{"compound": "Cd1 S1 Se2 Te3 Zn5", "space_group": "Cm, no. 8", "method": "Stillinger-Weber (force field)", "Voigt–Reuss–Hill shear modulus [GPa]": 30.33, "E_Hill [GPa]": 79.81, "highest zone-center phonon frequency of the computed cell [cm-1]": 416.0, "enthalpy of mixing ΔH_mix from the Cm end members CdZn5SSe5 and CdZn5STe5 [meV atom⁻¹]": 15.61, "Poisson's ratio ν_H in the Hill approximation": 0.316, "polycrystalline longitudinal elastic wave velocity v_l [km s⁻¹]": 4.558}
{"compound": "magnesium cadmium beryllium sulfide MgCd2BeS4", "space_group": "Pm, no. 6", "method": "DFT-r2SCAN", "lowest optical phonon frequency at Γ (imaginary shown as negative) [cm-1]": 40.70, "one-third of the trace of the high-frequency dielectric tensor": 4.866, "isotropically averaged refractive index n(λ → ∞)": 2.206}
{"compound": "tungsten hafnium silicide WHfSi2", "space_group": "Imm2, no. 44", "method": "HISS", "electronic DOS in a window of about ±0.2 eV centered on the Fermi energy [states/eV per atom]": 0.301, "mean Fermi speed [10⁵ m/s]": 6.569}
{"compound": "TiPtHg intermetallic", "space_group": "P4/nmm, no. 129", "system": "sheared by +3.6% between the [100] and [001] axes", "method": "rMS-RPBEl", "electronic DOS in a window of about ±0.2 eV centered on the Fermi energy [states/eV per atom]": 0.774, "total energy per atom referenced to zero strain [meV atom⁻¹]": 2.467, "shear stress σ_s [GPa]": 1.468}
{"compound": "MnCoZn4 intermetallic", "space_group": "P4/mmm, no. 123", "method": "DFT-HSE06", "remark": "doubtful", "V/N [Å3/atom]": 14.4}
{"compound": "ordered Hg0.25Cd0.75S0.25Te0.75", "space_group": "P3m1, no. 156", "method": "DFT-r2SCAN", "lowest optical phonon frequency at Γ (imaginary shown as negative) [cm-1]": 19.21}
{"compound": "tungsten indium oxide WInO4", "space_group": "P21/c, no. 14", "system": "ε = -3.6% along [100], all other strain components zero", "method": "DFT-r2SCAN", "remark": "without LO-TO splitting", "highest optical phonon frequency at Γ [cm-1]": 781}
{"compound": "SrTiPt2Sn intermetallic", "space_group": "I-4m2, no. 119", "method": "DFT-PBEsol", "second-order elastic constant C33 [GPa]": 183.7, "second-order elastic constant C44 [GPa]": 29.62, "Poisson's ratio ν_H in the Hill approximation": 0.375, "polycrystalline longitudinal elastic wave velocity v_l [km s⁻¹]": 3.912, "aggregate shear-wave velocity V_S [km s⁻¹]": 1.751, "Debye temperature from elastic wave velocities [K]": 212.8}
{"compound": "MnPt2Ni2 intermetallic", "space_group": "C2/m, no. 12", "method": "SevenNet-0 (machine-learned potential)", "remark": "not the ground state", "V/N [Å3/atom]": 13.2}
{"compound": "V8Se3S", "space_group": "I4mm", "method": "r²SCAN+D3(BJ)", "V/N [Å3/atom]": 15.1}
{"compound": "ordered GaAs0.8P0.2", "space_group": "Imm2, no. 44", "method": "DFT-PBEsol", "calculated band gap E_g [eV]": 0.65, "expt.": "GaAs0.8P0.2 (alloy, F-43m): band gap 1.62 eV (300 K)"}
{"compound": "lead molybdenum oxide Pb3MoO6", "space_group": "R-3, no. 148", "system": "at the lattice parameters of Ca3MoO6", "method": "DFT-PBEsol", "remark": "without LO-TO splitting", "highest optical phonon frequency at Γ [cm-1]": 766}
{"compound": "Be4SO3", "space_group": "Amm2", "method": "DFT-PBEsol", "one-third of the trace of the high-frequency dielectric tensor": 3.945, "isotropically averaged refractive index n(λ → ∞)": 1.986}
{"compound": "W5Cu", "space_group": "P4/mmm", "method": "DFT (LDA)", "calculated band gap E_g [eV]": 0.00}
{"compound": "Sc2HfCo3 intermetallic", "space_group": "P4/mmm, no. 123", "method": "HSEsol", "electronic DOS in a window of about ±0.4 eV centered on the Fermi energy [states/eV per atom]": 0.336, "degree of spin polarisation around E_F [%]": 25.31, "maximum local spin moment [Bohr magnetons]": 1.412}
{"compound": "barium scandium tin oxide Ba2ScSnO6", "space_group": "Fm-3m, no. 225", "method": "DFT-HSE06", "electronic DOS in a window of about ±0.2 eV centered on the Fermi energy [states/eV per atom]": 0.622}